Simulation summary

Crystal & Space group & Case & Functional & Remark & Result & experiment \\
\hline
tiemannite (mercury selenide) & - & +2.4% equibiaxial strain in (111) & LDA & - & lowest optical phonon at the zone centre (negative if imaginary) 126.6 cm⁻¹ & - \\
InB2N3 & Cmc21 & +1.5% equibiaxial strain in (100) & PBE & - & volume 8.8 Å³/atom & - \\
LaIr5 & P6/mmm & - & PBE & - & volume 18.1 Å³/atom & volume = 17.68 Å³/atom (diffraction) \\
Ta3W2Cr3N4 & P4mm & +2.4% equibiaxial strain in (001) & r2SCAN & - & density of states within about 0.4 eV of the Fermi level 0.372 states/eV per atom; energy relative to the unstrained cell 29.15 meV/atom; mean in-plane stress, positive in tension 16.65 GPa & - \\
Zr2TiPtSi4 & Pm & - & r2SCAN & - & shortest distance from Ti to its first shell of neighbours 2.657 Å; longest distance from Ti to its first shell of neighbours 3.304 Å & - \\
Hf2ZrSiO8 & Cmm2 & - & MACE-MPA-0 (machine-learned potential) & - & volume 11.6 Å³/atom & - \\
KCa4AsO3 & P-6m2 & -3% equibiaxial strain in (10-10) & mBJ & - & mean electron effective mass 0.75 m_e & - \\
gallium(II) sulfide (GaS) & - & 2D sheet, under an in-plane biaxial strain of +1.2% & PBE & - & ionization energy 6.17 eV & - \\
hexagonal Gd2O3 & P-3m1 & -4.5% uniaxial strain along [1-100] & SevenNet-0 (machine-learned potential) & - & volume 14.4 Å³/atom & unstrained Gd2O3 (Ia-3): volume = 15.70 Å³/atom (diffraction) \\
indium monoselenide (InSe) & - & 2D sheet & PBE & - & calculated band gap 1.39 eV & - \\
NbMoSe4 & - & 2D sheet & PBEsol & - & density of states within about 0.2 eV of the Fermi level 0.669 states/eV per atom & - \\
trigonal Te & P3121 & -0.75% biaxial strain in the (0001) plane & PBEsol+D3 & - & lowest optical phonon at the zone centre (negative if imaginary) 81.03 cm⁻¹ & - \\
SrZnVO4 & I4mm & - & PET-OMat-S (machine-learned potential) & without LO-TO splitting & highest zone-center phonon frequency 871 cm-1 & - \\
Nb3W3Co6Ag & Cm & - & r2SCAN & - & density of states within about 0.4 eV of the Fermi level 1.013 states/eV per atom & - \\
calcium zirconate (CaZrO3) & Pnma & - & r2SCAN & - & mean electron effective mass 0.79 m_e & - \\
cesium copper tribromide (CsCuBr3) & P63/mmc & - & MS2 & - & largest spin moment on one atom 0.533 μB & - \\
wurtzite InP & P63mc & +2% uniaxial strain along [0001] & HSE06@PBE & - & calculated band gap 1.13 eV & InP (P63mc): band gap = 1.42 eV (nanostructure, 300 K, photoluminescence) \\
rutile HfO2 & P42/mnm & - & PBEsol & - & shear modulus (Hill average) 104.2 GPa; Young's modulus (Hill average) 271.7 GPa; elastic constant C11 282.8 GPa; elastic constant C12 209.3 GPa; elastic constant C13 159.0 GPa & HfO2 (P21/c): shear modulus = 109.2 GPa (powder, sonic resonance at room temperature); HfO2 (monoclinic, P21/c): Young's modulus = 240 GPa (298 K) \\
NaLuSe2 & R-3m & - & PBE & - & volume 25.1 Å³/atom & - \\
NbTeF2 & P4/mmm & +3.6% equibiaxial strain in (001) & PBEsol & - & volume 23.5 Å³/atom & - \\
InGa4Sb5 & I-4 & - & MACE-MPA-0 (machine-learned potential) & - & volume 31.0 Å³/atom & - \\
Hf2TiWO8 & Pmmm & +0.8% uniaxial strain along [100] & PBEsol & - & lattice constant a 3.093 Å; lattice constant b 6.689 Å; lattice constant c 6.769 Å; density 8.498 g/cm³; mean distance to the nearest neighbour 2.018 Å; shortest distance from O to its first shell of neighbours 1.991 Å & - \\
Al2SeS & - & 2D sheet, under an in-plane biaxial strain of +3% & revPBE & - & calculated smallest direct gap 2.469 eV & - \\
BaMg2Bi2 & P-3m1 & +3% (0001) biaxial strain, out-of-plane dimension fixed & PET-OMAD-S+D3(BJ) (machine-learned potential) & - & energy relative to the unstrained cell 15.13 meV/atom; mean in-plane stress, positive in tension 2.349 GPa & - \\
GaInY2N4 & P2/m & - & MACE-MPA-0 (machine-learned potential) & - & bulk modulus 145 GPa & - \\
LiBeAs & P4/nmm & +0.75% biaxial strain in the (110) plane & PBE & - & lattice constant a 3.749 Å; lattice constant c 6.245 Å; density 3.439 g/cm³; mean distance to the nearest neighbour 2.453 Å; shortest distance from Li to its first shell of neighbours 2.686 Å; longest distance from Li to its first shell of neighbours 2.863 Å & unstrained LiBeAs (P4/nmm): a = 3.749, c = 6.219 Å (diffraction); unstrained LiBeAs (ZrSiS type, P4/nmm): density = 3.41 g/cm³ (single crystal) \\
FeCoNi2 & F-43m & at 9 GPa & PBE & - & calculated band gap 0.00 eV & - \\
Cu3Ga & Pm-3m & - & LDA & - & lowest optical phonon at the zone centre (negative if imaginary) 161.2 cm⁻¹ & - \\
Mo3S4Se2 & - & sheet, +1% biaxial strain in its plane & GFN1-xTB (tight binding) & - & lowest optical phonon at the zone centre (negative if imaginary) 85.60 cm⁻¹ & - \\
zinc-blende cadmium telluride & - & - & LDA & - & calculated smallest direct gap 0.403 eV & band gap = 1.44 eV (298 K) \\
YTaO4 & C2/m & -1% uniaxial strain along [100] & PBE & - & calculated band gap 3.74 eV & unstrained YTaO4 (phase not stated): optical gap = 5.2 eV (luminescence excitation spectrum) \\
Lu3LaB & Pm-3m & - & WC & - & density of states within about 0.2 eV of the Fermi level 1.202 states/eV per atom & - \\